Cu3Ag in I4/mmm, No. 139 was studied in HISS, where its near-Fermi-level density of states (DOS, window half-width ≈ 0.2 eV) equals 0.203 states/eV per atom and its mean magnitude of the group velocity on the Fermi surface equals 15.13 10⁵ m/s.

Within r²SCAN, CrC in Fm-3m (-2% biaxial strain in the (001) plane) is found to have a near-Fermi-level density of states (DOS, window half-width ≈ 0.2 eV) of 0.378 states/eV per atom and a mean magnitude of the group velocity on the Fermi surface of 3.224 10⁵ m/s.

Within GGA-PBEsol, SrAuSe2 in C2/m, No. 12 (remark: doubtful: the cells may differ in a second way, such as a distortion that only some of them made, so their differences needn't come from the stated change) is found to have a near-Fermi-level density of states (DOS, window half-width ≈ 0.2 eV) of 0.789 states/eV per atom and a mean magnitude of the group velocity on the Fermi surface of 2.811 10⁵ m/s.

Ba2OsAs2 in I4/mmm, No. 139 was studied in LDA, where its near-Fermi-level density of states (DOS, window half-width ≈ 0.2 eV) equals 0.551 states/eV per atom, its spin polarization near the Fermi level equals -26.48 % and its largest local magnetic moment (spin contribution) equals 0.267 Bohr magnetons.

Within GGA-PBEsol, V3NbAl2N2 in P3m1, No. 156 (ε_biax = +1.5% in the (11-20) plane) is found to have a near-Fermi-level density of states (DOS, window half-width ≈ 0.2 eV) of 0.627 states/eV per atom, a strain energy per atom of 6.693 meV per atom and a mean biaxial stress (tension positive) of 5.822 GPa.

AgCu in P4/mmm, No. 123 (-0.75% uniaxial deformation along [110]) was studied in OFR2, where its near-Fermi-level density of states (DOS, window half-width ≈ 0.2 eV) equals 0.285 states/eV per atom, its mean magnitude of the group velocity on the Fermi surface equals 10.02 10⁵ m/s, its strain energy per atom equals 0.206 meV per atom and its applied uniaxial stress (σ > 0 for tension) equals -0.469 GPa.

Within r2SCAN+SOC, CdSrCrSnO6 in F-43m, No. 216 (remark: doubtful: the average over energy may be far from the value at the Fermi level itself, and can even change the other way) is found to have a near-Fermi-level density of states (DOS, window half-width ≈ 0.2 eV) of 0.362 states/eV per atom.

CuInSb in I4mm, No. 107 was studied in rVV10, where its near-Fermi-level density of states (DOS, window half-width ≈ 0.2 eV) equals 0.436 states/eV per atom and its mean magnitude of the group velocity on the Fermi surface equals 8.308 10⁵ m/s.

Hf3Mn2Ag in P4/mmm, No. 123 (at 5 GPa) was studied in HSE, where its near-Fermi-level density of states (DOS, window half-width ≈ 0.2 eV) equals 0.374 states/eV per atom.

Within WC, Mn2C in Pnnm (+1.6% uniaxial strain along [010]) is found to have a near-Fermi-level density of states (DOS, window half-width ≈ 0.2 eV) of 1.240 states/eV per atom, a spin polarization near the Fermi level of 41.15 %, a largest local magnetic moment (spin contribution) of 1.500 Bohr magnetons, a magnetocrystalline anisotropy per atom (positive favours an easy axis over an easy plane) of -0.101 meV per atom, a magnetocrystalline anisotropy energy density (positive for an easy axis) of -1.716 MJ/m³ and a m_L (most magnetic element) of 0.014 Bohr magnetons.

Within TPSS, Hf2C in P-3m1, No. 164 is found to have a near-Fermi-level density of states (DOS, window half-width ≈ 0.2 eV) of 0.683 states/eV per atom and a mean magnitude of the group velocity on the Fermi surface of 3.326 10⁵ m/s.

Zr6CrSb2 in P-62m (-1.5% uniaxial strain along [1-100], other dimensions held) was studied in GGA-PBEsol, where its near-Fermi-level density of states (DOS, window half-width ≈ 0.2 eV) equals 0.871 states/eV per atom, its strain energy per atom equals 2.752 meV per atom and its applied uniaxial stress (σ > 0 for tension) equals -2.920 GPa.

Hf2Zr6ON in Fm-3m, No. 225 (+1% uniaxial deformation along [110]) was studied in GGA-PBEsol, where its near-Fermi-level density of states (DOS, window half-width ≈ 0.2 eV) equals 0.773 states/eV per atom, its strain energy per atom equals 1.059 meV per atom and its applied uniaxial stress (σ > 0 for tension) equals 1.965 GPa.

RhNiAgIn3 in Amm2, No. 38 was studied in vdW-DF, where its near-Fermi-level density of states (DOS, window half-width ≈ 0.2 eV) equals 0.446 states/eV per atom.

Sr4Zn in I4/mmm, No. 139 (ε_biax = +1.2% in the (100) plane) was studied in LDA, where its near-Fermi-level density of states (DOS, window half-width ≈ 0.2 eV) equals 0.780 states/eV per atom, its strain energy per atom equals 1.878 meV per atom and its mean biaxial stress (tension positive) equals 0.690 GPa.

Within optB88-vdW, LuPo in Fm-3m is found to have a near-Fermi-level density of states (DOS, window half-width ≈ 0.2 eV) of 0.753 states/eV per atom and a mean magnitude of the group velocity on the Fermi surface of 6.353 10⁵ m/s.

Within HSE, TiCrP in P-62m, No. 189 (ε_biax = +2.4% in the (0001) plane) is found to have a near-Fermi-level density of states (DOS, window half-width ≈ 0.2 eV) of 0.295 states/eV per atom, a strain energy per atom of 20.53 meV per atom and a mean biaxial stress (tension positive) of 10.62 GPa.

TaB3 in R-3m, No. 166 was studied in AM05, where its near-Fermi-level density of states (DOS, window half-width ≈ 0.2 eV) equals 0.082 states/eV per atom.

Zr3S2SeTe3 in R3, No. 146 was studied in r2SCAN+D3(BJ), where its near-Fermi-level density of states (DOS, window half-width ≈ 0.2 eV) equals 0.102 states/eV per atom.

Within r²SCAN, UAu2Si2 in P4/nmm, No. 129 (remark: not the ground state) is found to have a near-Fermi-level density of states (DOS, window half-width ≈ 0.2 eV) of 0.771 states/eV per atom, a spin polarization near the Fermi level of 64.84 % and a largest local magnetic moment (spin contribution) of 2.507 Bohr magnetons. Experimentally, UAu2Si2 (I4/mmm) has an ordered moment of 0.9 μB (for U, give or take 0.1, in an up-up-down pattern of equal moments, at 2 K, by neutron diffraction and magnetisation, on a single crystal).

Within SCAN+rVV10, germanium telluride in I4/mmm, No. 139 is found to have a near-Fermi-level density of states (DOS, window half-width ≈ 0.2 eV) of 0.301 states/eV per atom and a mean magnitude of the group velocity on the Fermi surface of 8.168 10⁵ m/s.

Within optB88-vdW, rock-salt neptunium antimonide is found to have a near-Fermi-level density of states (DOS, window half-width ≈ 0.2 eV) of 3.250 states/eV per atom, a mean magnitude of the group velocity on the Fermi surface of 0.569 10⁵ m/s, a spin polarization near the Fermi level of 96.64 % and a largest local magnetic moment (spin contribution) of 3.822 Bohr magnetons. As measured, it has an ordered moment of 2.5 μB (for Np, by neutron diffraction, on a polycrystal).

Ba2SrScO6 in Fm-3m, No. 225 was studied in r²SCAN, where its near-Fermi-level density of states (DOS, window half-width ≈ 0.2 eV) equals 1.620 states/eV per atom.

ZnGa5 in Cmmm, No. 65 was studied in PBEsol+D3(BJ), where its near-Fermi-level density of states (DOS, window half-width ≈ 0.2 eV) equals 0.346 states/eV per atom.